Simulation summary

Cr3Ru (Cmcm) by DFT-r2SCAN (remark: doubtful) => net moment 0.47 μB/atom
C15 PuNi2 (Fd-3m) by DFT-PBEsol => net moment 1.68 μB/atom
H4CoO2F2 (C2/m) by r²SCAN+rVV10 => net moment 0.33 μB/atom
Cu2MnGeS4 (I-42m), under biaxial strain of +2% in the (001) plane, other dimensions fixed by rVV10 => net moment 0.62 μB/atom
FePt2Pd6 (C2/m), +4.5% shear strain between [001] and [010] by DFT (LDA) => net moment 0.51 μB/atom
Sc4FeCo3 (P4/mmm) by DFT (LDA) => net moment 0.03 μB/atom
FeCoIn (I4mm) by AM05 => net moment 1.32 μB/atom
Sc3CoPt2 (P4/mmm), -1.5% (001) biaxial strain by r²SCAN+SOC (remark: doubtful) => net moment 0.15 μB/atom
L21 MnPd2In, under biaxial strain of +3% in the (001) plane, other dimensions fixed by DFT-HSE06 => net moment 1.18 μB/atom
FeCo3Pt (P21/m), under 4 GPa pressure by DFT-PBEsol => net moment 1.57 μB/atom
MgTaCo4Ga2 (P4/mmm) by revTPSS => net moment 0.16 μB/atom
FeWO4Cl (Pmmn), 90° spin-spiral state by LDA+U => net moment 0.00 μB/atom
EuS2 (P21/c) by DFT-PBEsol => net moment 2.06 μB/atom
Ti3Ir (Fm-3m) by r²SCAN+SOC (remark: not the ground state) => net moment 0.71 μB/atom
Mn3NbZn8 (P3m1), at 15 GPa by DFT-PBEsol => net moment 0.49 μB/atom
VRuCoAl (P4mm) by DFT-HSE06 => net moment 0.30 μB/atom
manganese(II) perrhenate (MnRe2O8) (P-3m1), +1.5% (0001) biaxial strain by DFT-PBEsol (remark: not the ground state) => net moment 0.45 μB/atom
TiAlO3 (Pnma) by optB88-vdW => net moment 0.20 μB/atom
Fe5Ni6Al (Immm) by DFT-PBEsol => net moment 1.29 μB/atom
PtCo3Ni (R3m) by DFT-PBEsol => net moment 1.22 μB/atom
LaCoZn3 (Pm-3m), under 15 GPa pressure by DFT (LDA) (remark: doubtful) => net moment 0.00 μB/atom
PbFCl-type NdSF by DFT-r2SCAN => net moment 1.00 μB/atom
β-iron monoboride by rev-vdW-DF2 => net moment 0.56 μB/atom; vs experiment: saturation moment per atom 0.56 μB (FeB type, bulk magnetic measurements)
WCoCu4 (F-43m) by PBEsol+SOC => net moment 0.11 μB/atom
CuFeBr2I2 (P1), +1% (001) biaxial strain by DFT-HSE06 => net moment 0.00 μB/atom
pyrochlore Lu2V2O7 by LAK => net moment 0.18 μB/atom; vs experiment: net moment 0.176 μB/atom (at 5 K, by magnetisation measurements, on a polycrystal)
UPdSn (P63/mmc) by DFT-r2SCAN => net moment 1.00 μB/atom
NpB2Si (R-3m) by DFT-PBEsol => net moment 0.87 μB/atom
MoRuIrO6 (P3m1), under biaxial strain of -3.6% in the (0001) plane, other dimensions fixed by DFT-r2SCAN => net moment 0.21 μB/atom
MnCu3Zn4 (P4/mmm), +1.5% biaxial strain in the (100) plane by DFT-PBEsol => net moment 0.33 μB/atom
Co5Cu3 (R-3m), +2.25% biaxial strain in the (0001) plane, other dimensions held by DFT-PBEsol => net moment 1.07 μB/atom
VAu4 (C2/m), +2% (100) biaxial strain by DFT (LDA) => net moment 0.00 μB/atom; vs experiment: unstrained VAu4 (I4/m): saturation moment per atom 0.2 μB (0 K, approximate value, ordered alloy)